crystal	space group	experiment	method	result
La4NiSb2As2	P63/mmc	-	DFT-r2SCAN	average volume per atom 28.9 Å3/atom
Li2MnNi4Ga3	R-3m	-	DFT-r2SCAN	total magnetic moment per atom 0.50 Bohr magnetons per atom
KLiMg2H6	P312	-	DFT-HSE06	ΔE_f -0.28 eV atom⁻¹
M-DyTaO4	-	DyTaO4 (P2/c): volume = 12.36 Å³/atom (diffraction)	DFT-r2SCAN	average volume per atom 12.2 Å3/atom
NiMnF6	R-3	-	DFT-r2SCAN	calculated smallest valence-to-conduction band separation at the same k-point 2.27 eV
NaVSi2O6	Pbcn, no. 60	-	r2SCAN+U	total magnetic moment per atom 0.00 Bohr magnetons per atom
Y2Be7S	R32	-	DFT-r2SCAN	ΔE_f -0.32 eV atom⁻¹
Tl4MnI6	Im-3m, no. 229	-	r2SCAN+U+rVV10	highest magnetic moment on any atom 4.64 μB; μ_0M 0.00 T; energy of the lowest non-ferromagnetic order relative to the ferromagnetic state -1 meV per magnetic atom